Computed values

[PET-OMAD-S+D3(BJ) (machine-learned potential)] Ga4Te2SeS [R3m]: volume = 25 Å³/atom
[DFT-LDA] Cu2InAlO4 [P2/m]: volume = 11 Å³/atom
[PET-OMAD-S (machine-learned potential)] SnGe4C [Cm], -0.5% [001] uniaxial strain: volume = 20 Å³/atom
[GGA-PBEsol] CoPt4 [I4/mmm], (001) in-plane biaxial strain of -1.6%: volume = 14 Å³/atom
[r²SCAN] Au2CuZn [P4/mmm]: volume = 15 Å³/atom
[mBEEF] Mg5Pd4Pt [P4/mmm]: volume = 15 Å³/atom
[r²SCAN] Be2CuScTe4 [C2]: volume = 26 Å³/atom
[r²SCAN] Ga2Al2PAs3 [P3m1]: volume = 22 Å³/atom
[GGA-PBEsol] Mn4GaGe3 [R3]: volume = 13 Å³/atom
[MACE-MPA-0 (machine-learned potential)] Sc2HfO [P63/mmc]: volume = 17 Å³/atom
[DFT-LDA] Mg2YSbO6 [R3]: volume = 11 Å³/atom
[r²SCAN] MgHfO3 [P4mm]: volume = 14 Å³/atom
[HSEsol] Sc2Ni9Ga [P4/mmm], -1.2% biaxial strain in the (001) plane (remark: doubtful: the cells may be in different spin or electronic states, so their differences needn't come from the stated change): volume = 12 Å³/atom
[MACE-MPA-0 (machine-learned potential)] Ag3InAl2Se6 [I-4]: volume = 27 Å³/atom
[GGA-PBEsol] Cr2CdC [Cm], ↑↑↓ spin order: volume = 12 Å³/atom
[GGA-PBEsol] α-Bi2O3, (001) in-plane biaxial strain of +1.5%: volume = 17 Å³/atom; vs experiment: unstrained Bi2O3 (P21/c): volume = 16.51 Å³/atom (diffraction)
[SOGGA] Hf4Ti2SiGe3 [Amm2]: volume = 17 Å³/atom
[r²SCAN] Na2AgTlF6 [R3], P = 7.5 GPa: volume = 13 Å³/atom
[GGA-PBEsol] Pd4AgGa [Cmmm]: volume = 15 Å³/atom
[MACE-MPA-0 (machine-learned potential)] Co3CuAl4 [P2/m]: volume = 12 Å³/atom
[r²SCAN] HfVCo2B6 [C2/m]: volume = 8 Å³/atom
[PET-OMat-S (machine-learned potential)] BaMg2Ge2 [I4/mmm]: volume = 25 Å³/atom; vs experiment: volume = 24.71 Å³/atom (diffraction)
[r²SCAN] CrGa [Pm-3m]: volume = 15 Å³/atom; vs experiment: CrGa (R-3m): volume = 13.78 Å³/atom (diffraction)
[BLYP] CuGaSi2O6 [R3], (0001) in-plane biaxial strain of -2%: volume = 9 Å³/atom
[GGA-PBEsol] AuCu3-type YSn3 [Pm-3m]: volume = 25 Å³/atom
[r²SCAN] CuAgGa2Se4 [P1]: volume = 24 Å³/atom
[GGA-PBEsol] ScAg2O4 [I41/a], +1.5% [001] uniaxial strain: volume = 11 Å³/atom
[MACE-MPA-0 (machine-learned potential)] HgIn4Bi4Te [R3m]: volume = 39 Å³/atom
[PET-MAD-S 1.6 (machine-learned potential)] GeNbF6 [Fm-3m]: volume = 19 Å³/atom
[MACE-MPA-0 (machine-learned potential)] PrMgPO [R-3m]: volume = 19 Å³/atom
[Stillinger-Weber (force field)] Zn8S5Se2Te [P3m1]: volume = 22 Å³/atom
[r²SCAN] Sr2PtAuAl12 [I4/mmm]: volume = 20 Å³/atom